half-Heusler TiNiSn (F-43m): calculated and measured properties

Debye temperature. Experiment gives 417 K (calorimetric, low-temperature specific heat). Calculations give 417.5 K with rSCAN, 421 K with PBE0, 428 K with HSEsol, 420 K with LAK, 437 K with HSE06+D3, 416 K with r2SCAN, 418 K with LDA, 420 K with r²SCAN+D4, 408.6 K with PBEsol, 400 K with optB86b-vdW, 417 K with HSE06, 406 K with vdW-DF-cx, 394 K with PBE and 355 K with vdW-DF2.

Volume. Measurements give 17.44 Å³/atom (diffraction) and 17.47 Å³/atom (diffraction). Calculations give 16.88 Å³/atom with SevenNet-0+D3(BJ) (machine-learned potential), 16.98 Å³/atom with r²SCANh, 17.16 Å³/atom with r2SCAN, 16.97 Å³/atom with HSE06, 16.84 Å³/atom with PBEsol, 17.03 Å³/atom with r²SCAN+D4, 17.51 Å³/atom with PET-OMat (a learned potential that was trained on PBE), at its own relaxed structure and not DFT's, 16.29 Å³/atom with LDA, 17.56 Å³/atom with PBE, 16.95 Å³/atom with PBE0, 17.51 Å³/atom with PET-OMat-S (machine-learned potential), 16.79 Å³/atom with AM05, 17.17 Å³/atom with optB86b-vdW and 17.32 Å³/atom with r²SCAN, at 300 K with vibrations.

Highest zone-center phonon (calculated without LO-TO splitting). Experiment gives 255 cm⁻¹ (Raman spectroscopy). Calculations give 259.8 cm⁻¹ with PET-OMat-S+D3(BJ) (machine-learned potential), 264 cm⁻¹ with LDA, 226.8 cm⁻¹ with PBE, 251.7 cm⁻¹ with PET-OMAD-S (machine-learned potential), 252 cm⁻¹ with r2SCAN, 242 cm⁻¹ with rev-vdW-DF2, 205.1 cm⁻¹ with SevenNet-0+D3(BJ) (machine-learned potential), 264.5 cm⁻¹ with SCAN, 254.2 cm⁻¹ with PBEsol and 243.5 cm⁻¹ with PW91.